Simulation summary

At the PET-OMat-S (machine-learned potential) level, GeSi₂N₄ [Cc, #9] ((001) in-plane biaxial strain of -1.5%) shows an energy relative to the unstrained cell of 7.213 meV/atom and a mean in-plane stress, positive in tension of -7.642 GPa.
According to PBE0@PBE, InGaS₂ [P6₃mc, #186] ((0001) in-plane biaxial strain of -1.5%) has a computed band gap of 2.94 eV.
At the DFT-LDA level, ScGaSb₂ [P3m1, #156] shows a computed band gap of 0.51 eV.
At the DFT (PBE) level, a nanosheet of HfReS₂Se₂ (remark: doubtful) shows a work function of 5.75 eV.
At the DFT (PBE) level, LiAg₂Al [Fm3̄m, #225] shows a volume of 16.0 Å³ per atom. In experiments on it, the volume is 15.74 Å³/atom (diffraction).
According to PET-OMat-S (machine-learned potential), PbMgSSe [Pmm2, #25] (remark: without LO-TO splitting) has a highest zone-center phonon frequency of 315 cm⁻¹.
According to PBE+U, Ni3TeO6 [R3] has a formation energy of -1.40 eV per atom. In experiments on it, the formation enthalpy is -1265 kJ/mol, or -1.311 eV/atom (powder, 298 K, transpiration vapour pressure).
At the DFT (PBEsol) level, GaAlPSb [Pmm2, #25] shows a transverse speed of sound in a polycrystal of 2.954 km/s and an elastic Debye temperature of 337.5 K.
According to DFT (PBE), IrSi [Pm3̄m, #221] (at a pressure of 1.5 GPa) has a volume of 13.5 Å³ per atom. In the lab, IrSi (Pnma) at ambient pressure shows a volume of 13.99 Å³/atom (diffraction).
At the r2SCAN meta-GGA level, VW3MoC4N [Cm] shows a lattice constant a of 12.27 Å, a lattice constant b of 2.890 Å, a lattice constant c of 5.733 Å, a density of 12.47 g/cm³, a mean distance to the nearest neighbour of 2.162 Å and a β of the conventional cell of 95.38 °.
According to r2SCAN meta-GGA, a nanosheet of GeSe (+1% equibiaxial in-plane strain) has a computed band gap of 1.09 eV.
According to HSE06 hybrid DFT, wurtzite GaP [P63mc] has a computed band gap of 2.22 eV. In experiments on GaP (wurtzite, P63mc), the band gap is 2.13 eV (nanostructure, 4 K).
At the PET-OMat-S (machine-learned potential) level, famatinite Ga₃AlAs₄ ((100) in-plane biaxial strain of +1.5%) (remark: without LO-TO splitting) shows a highest zone-center phonon frequency of 337 cm⁻¹.
According to MACE-MPA-0 (machine-learned potential), ScMn2Sb2 [P-3m1] (-1.2% biaxial strain in the (0001) plane) has an energy relative to the unstrained cell of 1.489 meV/atom and a mean in-plane stress, positive in tension of -0.909 GPa.
According to r2SCAN meta-GGA, Zr6CN3 [R3] has a formation energy of -1.41 eV per atom.
At the r2SCAN meta-GGA level, Ag₂V₃S₆Te [P6̄2m, #189] (uniaxially strained by +2.4% along [11̄00], zero transverse strain) shows a mean distance to the nearest neighbour of 2.402 Å, a shortest distance from Te to its first shell of neighbours of 2.644 Å and a longest distance from Te to its first shell of neighbours of 2.644 Å.
According to DFT (PBEsol), Ir2Pd [I4/mmm] (-0.8% biaxial strain in the (001) plane) has a strain normal to the (001) plane of 0.847 %.
According to PET-MAD-S 1.6 (machine-learned potential), NaLi₂F₃ [I4/mmm, #139] has a formation energy of -3.05 eV per atom.
According to DFT (PBE), a nanosheet of WPI (-3% equibiaxial in-plane strain) (remark: without LO-TO splitting) has a highest zone-center phonon frequency of 296 cm⁻¹.
According to DFT (PBEsol), TiPt₃ [Pm3̄m, #221] (with the lattice vectors of TiCo₃) has a mean Fermi velocity of 3.571 10⁵ m/s, a Drude plasma energy (mean over directions) of 4.087 eV and a resistivity times mean free path, ρλ (mean over directions) of 15.88 10⁻¹⁶ Ω m².
According to DFT (PBEsol), RuRhCo₂ [Cmmm, #65] (+1.6% (001) biaxial strain, out-of-plane dimension fixed) has a mean distance to the nearest neighbour of 2.575 Å, a shortest distance from Co to its first shell of neighbours of 2.575 Å and a longest distance from Co to its first shell of neighbours of 2.626 Å.
According to DFT-LDA, HfTi₃Si₈ [C222, #21] ((001) in-plane biaxial strain of +2%) has a density of states within about 0.4 eV of the Fermi level of 0.361 states/eV per atom, an energy relative to the unstrained cell of 12.32 meV/atom and a mean in-plane stress, positive in tension of 7.001 GPa.
At the DFT (PBEsol) level, Li₂BiNbO₆ [R3, #146] ((0001) in-plane biaxial strain of -1%) (remark: doubtful) shows a hole mass (harmonic mean over directions) of 2.545 m_e.
At the DFT (PBEsol) level, Y₆InAlN₈ [C2/m, #12] (-0.75% uniaxial strain parallel to [100]) (remark: without LO-TO splitting) shows a highest zone-center phonon frequency of 605 cm⁻¹.